chalcopyrite CdSnAs$_{2}$ / LAK / calculated energy gap: 0.00 eV [expt.: band gap = 0.26 eV (chalcopyrite)]
tetragonal FeTe / optB88-vdW / m$_{spin}$(Fe): 2.32 Bohr magnetons [expt.: ordered moment = 2.3 μB (for Fe, approximate)]
Ba$_{2}$GdInSe$_{5}$ (space group Cmc2$_{1}$) / optB86b-vdW / m$_{spin}$(Gd): 6.89 Bohr magnetons
CoSb$_{3}$ (space group Im-3), based on the r2SCAN crystal structure / PBE0 / calculated energy gap: 1.30 eV [expt.: band gap = 0.04 eV (skutterudite, single crystal, Shubnikov-de Haas)]
B2 YIr (space group Pm-3m) / revPBE+D3 / a: 3.378 Å [expt.: a = 3.4 Å]
alpha-Sc / revPBE / G (polycrystalline average): 29.1 GPa / polycrystalline elastic modulus E: 73.5 GPa / isotropic transverse contraction ratio: 0.264 / C11: 89.5 GPa / C12: 31.7 GPa / C13: 36.5 GPa [expt.: shear modulus = 29.4 GPa (298 K), Young's modulus = 75.5 GPa (hcp), Poisson's ratio = 0.279 (polycrystal, 295 K), C11 = 99.3 GPa (α, hcp, 300 K), C12 = 45.7 GPa (hcp, single crystal, 298 K), C13 = 29.5 GPa (single crystal, 300 K)]
spinel Co$_{3}$S$_{4}$ / r2SCAN0 / calculated energy gap: 2.70 eV
BaNd$_{2}$ZnO$_{5}$ (space group I4/mcm) / r2SCANh / a: 6.760 Å / lattice parameter c: 11.536 Å [expt.: a = 6.76, c = 11.546 Å (tetragonal, x-ray powder Rietveld refinement)]